DFT results

La4ScGa3O12 [P-1] by PBEsol => volume 12 Å³ per atom
IrAgCoCu [P3m1] by LDA => volume 13 Å³ per atom
Pt5Cu [Amm2] by PBEsol => volume 15 Å³ per atom
Sn₄Ge₄SeSTe₆ [P1̄, no. 2] by PBEsol => volume 27 Å³ per atom
InSb3S2Te4 [Pm] by r²SCAN+D3(BJ) => volume 30 Å³ per atom
USb₂ [Pa3̄, no. 205] by PET-OMat-S (machine-learned potential) => volume 34 Å³ per atom; vs measured: USb2 (P4/nmm): volume 26.59 Å³/atom (diffraction)
InGa2Al3Sb6 [R3] by PBEsol => volume 30 Å³ per atom
vacancy-ordered double perovskite Rb₂PdBr₆ by HSE06+D3(BJ) => volume 30 Å³ per atom; vs measured: volume 27.94 Å³/atom (diffraction)